Simulation summary

According to DFT (r2SCAN), ScAlB2O6 [C2/c] has a mass per unit volume of 3.90 g/cc, an energy above the lowest-energy combination of other phases of 4 meV/atom and an energy of cohesion of 6.82 eV atom⁻¹.

At the r²SCAN+rVV10 level, potassium tritelluride [Cmc2_1] shows a magnetization M of 0.00 μB per atom.

According to hybrid DFT (HSE06), Lu4Hf3O12 [P-1] has a computed lowest direct bandgap of 6.18 eV, a mass per unit volume of 9.82 g/cc and an energy above the lowest-energy combination of other phases of -23 meV/atom.

When NaVO3 (β, metamunirite, Pnma) is measured, the density is 2.877 g/cm³ (synthetic, specific gravity). At the DFT (r2SCAN) level, sodium metavanadate [Cm] (no spin) shows a mass per unit volume of 3.30 g/cc and an energy of cohesion of 5.33 eV atom⁻¹.

According to DFT-PBE, NH4BH4 [F-43m] has a mass per unit volume of 0.54 g/cc, an energy above the lowest-energy combination of other phases of 45 meV/atom and an energy of cohesion of 3.17 eV atom⁻¹.

According to DFT (r2SCAN), CeOs2B2 [Fddd] has a largest site-resolved magnetic moment of 0.54 μ_B, a magnetisation μ0M of 0.07 T, an absolute value of the spin polarization at EF of 66 % and an energy advantage of parallel spin alignment over the best alternative arrangement of 2 meV per magnetic atom.

According to r²SCAN+U, SrBiMn2O6 [P2_1/m] has a computed energy band gap of 0.00 eV.

According to DFT (r2SCAN), Th2Rh3Si5 [Ibam] (remark: the magnetic order is undecided) has a magnetization M of 0.01 μB per atom.

According to DFT (r2SCAN), Li7Mn7Ni6Ge7 [R3] has a mass per unit volume of 6.30 g/cc, an energy of cohesion of 3.59 eV atom⁻¹ and a N(EF) of 0.20 per eV per atom.

According to r²SCAN+U, CsFeF5 [Immm] has a computed energy band gap of 1.80 eV.

Experimentally, ZrZn2 (Fd-3m) has a band gap of 0 eV (a metal, no gap). At the DFT-PBE level, ZrZn2 [P6/mmm] shows a computed energy band gap of 0.00 eV.

According to r²SCAN with spin-orbit coupling, Bi6Mg3Te2Br8 [P-1] has a r2SCAN spin splitting at the valence band maximum of 0.000 meV, a Rashba parameter at the VBM (r2SCAN) of 0.00 eV Å, a CBM spin splitting (r2SCAN) of 0.000 meV, a r2SCAN Rashba coefficient αR at the CBM of 0.00 eV Å and a r2SCAN VBM valley splitting of 0.000 meV.

According to hybrid DFT (HSE06), BaSeF [C2/m] has a computed lowest direct bandgap of 2.77 eV.

At the DFT (r2SCAN) level, MnFeIn2O6 [Pc] shows a mass per unit volume of 6.41 g/cc, an energy above the lowest-energy combination of other phases of 59 meV/atom and an energy of cohesion of 4.78 eV atom⁻¹.

According to DFT-PBE, Er4Rh7Sn6 [Im-3m] (remark: 4f moments left out) has a magnetization M of 0.00 μB per atom.

At the DFT-PBE level, Zr5SnBi2 [C2/m] shows a ΔEf of -0.42 eV atom⁻¹.

According to DFT (r2SCAN), Li3SmTl4 [P4/mmm] (remark: 4f moments left out) has a magnetization M of 0.00 μB per atom.

According to DFT (r2SCAN), Cs3Lu2Cl9 [P-3m1] has a computed energy band gap of 5.32 eV.

According to DFT (r2SCAN), cobalt mercury selenocyanate [I-4] (remark: the magnetic order is undecided) has a magnetization M of 0.21 μB per atom.

According to DFT-PBE, Pt5Ga2 [C2/m] has a magnetization M of 0.00 μB per atom.

According to DFT-PBEsol, Ca2Tb3Si3 [P6_3/mcm] has a ΔEf of -0.59 eV atom⁻¹.

At the DFT (r2SCAN) level, Ac12Ni2Sn3 [I4/mmm] shows an average volume per atom of 36.9 Å³/atom.

According to r²SCAN+rVV10, Ba2CuPdO4 [C2/m] has a mass per unit volume of 6.41 g/cc, an energy above the lowest-energy combination of other phases of 11 meV/atom and an energy of cohesion of 4.93 eV atom⁻¹.

According to DFT (r2SCAN), KNi4Se4 [Cmmm] has a mass per unit volume of 4.88 g/cc, an energy above the lowest-energy combination of other phases of 40 meV/atom, an energy of cohesion of 3.77 eV atom⁻¹ and a N(EF) of 0.62 per eV per atom.

According to r²SCAN+U, BeV2O4 [I4_1/a] has an average volume per atom of 9.1 Å³/atom.

At the DFT (r2SCAN) level, Ho2Cu4Ge3Si [P4mm] shows a ΔEf of -0.57 eV atom⁻¹.

At the r²SCAN+U level, KCu2MnO6 [Cmcm] shows a mass per unit volume of 3.83 g/cc, an energy above the lowest-energy combination of other phases of 72 meV/atom and a N(EF) of 0.24 per eV per atom.

In the lab, Cs2Se (phase not stated) shows a density of 4.39 g/cm³ (pycnometric). According to rev-vdW-DF2, cesium selenide [P-3m1] has a mass per unit volume of 4.03 g/cc.

According to r²SCAN+U, Mn7O8 [C2/m] has a mass per unit volume of 5.12 g/cc and a N(EF) of 0.286 per eV per atom.

Measurements on Cs2KAgF6 (Fm-3m) find a volume of 19.31 Å³/atom (diffraction). At the DFT-PBE level, Cs2KAgF6 [Fm-3m] shows an average volume per atom of 20.8 Å³/atom.

In experiments on SrPdSn3 (I4mm), the volume is 25.77 Å³/atom (diffraction). According to DFT-PBE, SrPdSn3 [I4mm] has an average volume per atom of 27.0 Å³/atom.

At the DFT (r2SCAN) level, rubidium pentafluoroantimonate [I4mm] shows a ΔEf of -2.77 eV atom⁻¹.